Task: estimate the r2SCAN+rVV10 result for the (010) surface of Mn3ReO6 [P21/c] (5.2 Å film) (remark: not the ground state; doubtful: the result may have an error that comes from the set-up or the analysis).
Answer: largest on-site spin moment 4.102 Bohr magnetons

Q: What does DFT (PBEsol) give for Cr4Fe5 [I4/mmm]?
A: The DOS near EF (about ±0.2 eV) is 0.926 states/eV per atom, the spin polarization near the Fermi level is 15.05 %, the Hill-averaged shear modulus GH is 111.8 GPa, the VRH Young's modulus is 290.2 GPa, the C11 is 358.8 GPa and the C12 is 175.2 GPa.

Task: estimate the MGGAC result for the (11-20) surface of RbGeO6I [P312] (5.1 Å film).
Answer: electron affinity (EA) 3.99 eV

Task: estimate the PET-OMat-S (machine-learned potential) result for AlTi2(10-10) [P-62m] (8.7 Å film).
Answer: surface energy 1.67 J m⁻²

Task: estimate the optB88-vdW result for a neutral S vacancy (site 7 of 8) in Hf2TaSnS8 [P3m1] (48-atom cell).
Answer: DOS near EF (about ±0.4 eV) 0.300 states/eV per atom

Task: estimate the DFT (r2SCAN) result for Ga5P4As(100) [I-4m2] (3.9 Å film).
Answer: ionization energy 5.62 eV

Task: estimate the hybrid DFT (HSE06) result for B on the S site (B_S) in niobium(II) sulfide [P3m1] (1 in 18).
Answer: energy of substitution 0.15 eV

Q: What does r2SCAN+rVV10 give for Sn on the Ga site (Sn_Ga) (next to 4 As) in Ga8P3As3Sb2 [Amm2] (1 in 16) (remark: doubtful: it includes the strain energy of another functional's geometry)?
A: The energy of substitution is 1.48 eV.

Q: What does DFT (r2SCAN) give for Pb substituting for Y in rock-salt YN [Fm-3m] (1 in 16)?
A: The calculated energy of the lowest unoccupied state relative to the highest occupied state is 0.000 eV.

Q: What does DFT (PBEsol) give for a (001) slab of In5Ir2 (about 11 Å thick, with Ga for the outermost In)?
A: The DOS near EF (about ±0.2 eV) is 0.409 states/eV per atom.

Task: estimate the revTPSS result for Mg3SiS [Imma] (remark: doubtful: it includes the strain energy of another functional's geometry).
Answer: enthalpy of formation -0.49 eV atom⁻¹

Task: estimate the SOGGA result for the (100) surface of Pd4Cu5 [I4/mmm] (8.0 Å film).
Answer: workfunction 4.62 eV

Q: What does DFT (PBEsol) give for Mo substituting for Ru in RuAl2 [Fddd] (1 in 8) (remark: doubtful)?
A: The energy of substitution is 2.23 eV.

Q: What does evGW0@r2SCAN give for WSTe [R3m]?
A: The calculated minimum direct band gap is 2.159 eV.

Q: What does TM give for a 2D sheet of ZrBrCl?
A: The ionization energy is 4.41 eV.

Task: estimate the hybrid DFT (HSE06) result for a neutral Co interstitial in CaCoOS [Cmc21] (32-atom cell).
Answer: calculated largest spacing between adjacent energy levels near the Fermi level 1.139 eV, calculated energy of the lowest unoccupied state relative to the highest occupied state 1.139 eV, net μ_spin per cell 3 Bohr magnetons and largest on-site spin moment 2.456 Bohr magnetons

Q: What does r2SCAN+SOC give for Al8LaCa3 [R3m]?
A: The DOS near EF (about ±0.4 eV) is 0.480 states/eV per atom.

Q: What does hybrid DFT (HSE06) give for Ir on the Mn site (Ir_Mn) in full-Heusler Co2MnGe (25% Ir)?
A: The DOS near EF (about ±0.4 eV) is 0.269 states/eV per atom, the spin polarization near the Fermi level is -3.71 %, the net μ_spin per cell is 22 Bohr magnetons and the largest on-site spin moment is 3.772 Bohr magnetons.

Task: estimate the MACE-MPA-0 (machine-learned potential) result for a neutral N vacancy (site 1 of 5) in In3Al3N5P [Cm] (36-atom cell, from the pure elements).
Answer: E_f 2.22 eV

Task: estimate the hybrid DFT (HSE06) result for La3In3Sc2O12 [R3].
Answer: calculated band gap 3.96 eV

Task: estimate the WC result for MnTiSb(001) [P4/nmm] (12.1 Å film) (remark: doubtful: it includes the strain energy of another functional's geometry).
Answer: surface energy 0.67 J m⁻²

Task: estimate the r2SCAN0 result for LaSbO4 [I41/a].
Answer: calculated band gap 5.72 eV

Q: What does HISS give for a (110) slab of AlZnIr2 (about 13 Å thick, with Co for the outermost Ir) (remark: doubtful)?
A: The DOS near EF (about ±0.2 eV) is 0.247 states/eV per atom.

Q: What does DFT (LDA) give for the neutral B self-interstitial (B_i) in VB3 [R-3m] (32-atom cell)?
A: The DOS near EF (about ±0.4 eV) is 0.227 states/eV per atom.

Task: estimate the DFT (r2SCAN) result for Ag6Cu [Immm].
Answer: a-axis length 2.894 Å, unit-cell edge length b 3.953 Å, lattice parameter c 20.20 Å, ρ_calc 10.22 g/cc, mean nearest-neighbor separation 2.792 Å and average distance between Ag and its 12 nearest neighbours 2.866 Å

Task: estimate the N12 result for a (10-10) slab of Ni2ZrSi (about 10 Å thick (on the ordered crystal's own axes), with Pd for the outermost Ni).
Answer: DOS near EF (about ±0.2 eV) 0.724 states/eV per atom

Task: estimate the DFT (PBEsol) result for LaNaCs2Br5Cl [I4mm].
Answer: enthalpy of formation -2.02 eV atom⁻¹

Task: estimate the DFT (LDA) result for GaPdLa [P-6m2].
Answer: DOS near EF (about ±0.4 eV) 0.765 states/eV per atom

In experiments on Cs2TeCl6 (Fm-3m), the volume is 31.69 Å³/atom (diffraction).
Task: estimate the DFT (PBEsol) result for vacancy-ordered double perovskite cesium hexachlorotellurate.
Answer: V/N 31.4 A^3/atom

Q: What does MEAM (force field) give for CoCr5 [Cmmm]?
A: The softest optical mode frequency at q = 0 (negative if unstable) is 93.99 cm^-1.

Experiment gives undoped PbO2 (β, P42/mnm) an optical gap of 1.7 eV.
Task: estimate the HISS result for In on the Pb site (In_Pb) in pyrite-type lead(IV) oxide (1 in 8).
Answer: calculated largest spacing between adjacent energy levels near the Fermi level 0.945 eV, calculated energy of the lowest unoccupied state relative to the highest occupied state 0.000 eV, net μ_spin per cell 1 Bohr magnetons and largest on-site spin moment 0.116 Bohr magnetons

Q: What does r2SCAN-L give for RbGeF2Cl(010) [P21/m] (9.0 Å film)?
A: The calculated minimum direct band gap is 3.872 eV.